Crystal; Symmetry; System; Theory; Calculated minimum direct band gap [eV]; experiment
ordered In₀.₅Ga₀.₅N; #156; -; PBEsol; 0.302; In0.5Ga0.5N (alloy, wurtzite, P63mc): band gap 1.75 eV (film, 295 K, optical absorption)
aluminum hydride (AlH₃); #167; -; PBEsol; 2.537; optical gap 3.72 eV (powder, UV-vis diffuse reflectance absorption edge)
InAl₂PAs₂; #119; +1.5% biaxial strain in the (001) plane; r²SCAN; 1.685; -
CdAs₂O₆; #162; at 3 GPa; PBEsol; 2.441; -